Computed values

compound  space group  method  volume [A^3/atom]  measured
platinum monogermanide (PtGe)  P6₃/mmc  r2SCAN meta-GGA  17.1  PtGe (Pnma): volume 16.14 Å³/atom (diffraction)
SiBiS  C2/m  rev-vdW-DF2  26.4  -